DFT results

At the PBEsol level, tetragonal CdZnC₄N₄S₄ (I-4, tetragonal) (under biaxial strain of +2.4% in the (001) plane) shows a strain normal to the (001) plane of -4.340 %.
According to PET-OMAD-S (machine-learned potential), monoclinic GeSi₂O₆ (C2, monoclinic) has a volume of 13.1 Å³/atom.
At the SevenNet-0 (machine-learned potential) level, tetragonal PbSrSn₂O₆ (lead strontium tin oxide) (P4/mmm, tetragonal) shows a bulk modulus of 144 GPa.
At the PBEsol level, orthorhombic CaCuOSe (Pmmm, orthorhombic) shows a density of 4.542 g/cm³, a mean distance to the nearest neighbour of 2.272 Å, a lattice constant a of 3.902 Å, a lattice constant b of 3.956 Å, a lattice constant c of 4.703 Å and a mean distance from the Se site to its 2 nearest neighbours of 2.351 Å.
According to BKS (force field), hexagonal SiO₂ (P6₂22, hexagonal) has an energy relative to the C2/c structure of 58.44 meV/atom.
According to LAK, orthorhombic NbZrTi₂O₈ (niobium zirconium titanium oxide) (Imm2, orthorhombic) has a net moment of 0.08 μB/atom.
At the r2SCAN level, tetragonal LaIrGe (lanthanum iridium germanide) (I4₁md, tetragonal) (+1.6% uniaxial deformation along [001], cell otherwise fixed) shows a density of states within about 0.2 eV of the Fermi level of 0.453 states/eV per atom, an energy relative to the unstrained cell of 3.748 meV/atom and a uniaxial stress, positive in tension of 3.106 GPa.
At the GFN1-xTB (tight binding) level, NaCl-type GaAs shows a shear modulus (Hill average) of 20.75 GPa, a Young's modulus (Hill average) of 56.51 GPa, an energy relative to the wurtzite structure of 209.0 meV/atom, a Poisson's ratio (Hill average) of 0.362, a longitudinal speed of sound in a polycrystal of 3.956 km/s and a transverse speed of sound in a polycrystal of 1.842 km/s. Measurements on GaAs (F-43m) find a shear modulus of 46.6 GPa, a Young's modulus of 117 GPa, a Poisson's ratio of 0.244 (isotropic average of measured elastic constants), a longitudinal speed of sound of 5.09 km/s (298 K) and a transverse speed of sound of 3.35 km/s (300 K).
At the PBEsol level, a 2D form of SbAlSeTe₂ shows a calculated band gap of 0.50 eV.
According to PBE0@PBE, tetragonal Al₂AsP (P-4m2, tetragonal) has a calculated smallest direct gap of 2.749 eV.
According to PBE, cubic ZrO₂ has a volume of 11.1 Å³/atom. As measured, it has a volume of 10.99 Å³/atom (diffraction).
At the PBE level, alpha-Ti (P6₃/mmc, hexagonal) (remark: without LO-TO splitting) shows a top optical phonon of 173 cm-1.
According to MACE-MPA-0 (machine-learned potential), tetragonal NaTmO₂ (sodium thulium oxide) (I4₁/amd, tetragonal) (under biaxial strain of -1.5% in the (001) plane) has a volume of 13.2 Å³/atom.
According to PBEsol, trigonal InAl₂Sb₃ (indium aluminum antimonide) (P3m1, trigonal) (at p = 3 GPa) has a volume of 29.4 Å³/atom.
According to MACE-MPA-0 (machine-learned potential), MoAg6 (Fm-3m) (-1% uniaxial strain along [111]) has a volume of 19.5 Å³/atom.
At the rSCAN level, monoclinic HfGeO₄ (P2/c, monoclinic) shows a calculated smallest direct gap of 4.396 eV.
At the PBE level, rock-salt InN (Fm-3m) (remark: without LO-TO splitting) shows a top optical phonon of 245 cm-1. Experimentally, InN (F-43m) has a highest zone-centre phonon of 457 cm⁻¹ (film, Raman scattering).
At the HSE06@PBE level, cubic Na₃PS₄ (I-43m, cubic) (uniaxial strain ∥ [111]: +1.5%) shows a calculated smallest direct gap of 3.314 eV. In experiments on unstrained Na3PS4 (P-421c), the band gap is 4.05 eV (powder, UV-vis diffuse reflectance).
At the PBE+D3 level, rhombohedral CdSrF₂I₂ (R-3m, rhombohedral) shows a volume of 27.3 Å³/atom.
At the PBEsol level, orthorhombic Mg₂Pb₃S₄Se (Imm2, orthorhombic) shows a hole mass (harmonic mean over directions) of 0.383 m_e.
According to PET-MAD-S 1.6 (machine-learned potential), parascandolaite (KMgF₃) has a shear modulus (Hill average) of 53.36 GPa, a Young's modulus (Hill average) of 131.3 GPa, an elastic constant C11 of 157.7 GPa, an elastic constant C12 of 42.88 GPa, an elastic constant C44 of 50.82 GPa and a Poisson's ratio (Hill average) of 0.230. As measured, KMgF3 (Pm-3m) has a shear modulus of 48.75 GPa (perovskite, single crystal, 293 K, Hill average of single-crystal constants, ultrasonic pulse), a C11 of 138 GPa, a C12 of 44.1 GPa (298 K, ultrasonic pulse superposition), a C44 of 50 GPa (298 K, ultrasonic pulse superposition) and a Poisson's ratio of 0.233 (cubic perovskite, 293 K, Hill average of single-crystal elastic constants, ultrasonic pulse).
According to r2SCAN, Co5Ge2Si3 (P4/mmm) (at 4 GPa) has a net moment of 0.39 μB/atom.
According to CHGNet 0.3.0 (machine-learned potential), ferroelectric NaNO₂ (remark: doubtful: it relaxed to a cell whose proportions differ from the given one's by over 8%; without LO-TO splitting) has a top optical phonon of 1275 cm-1. Experiment gives NaNO2 (Imm2) a highest zone-centre phonon of 1320 cm⁻¹ (ferroelectric, 298 K, nu1 internal mode, A1; only TO frequencies listed).
According to SevenNet-l3i5 (machine-learned potential), tetragonal InRuSn₄ intermetallic (I4/mcm, tetragonal) has an energy of formation of -0.05 eV/atom.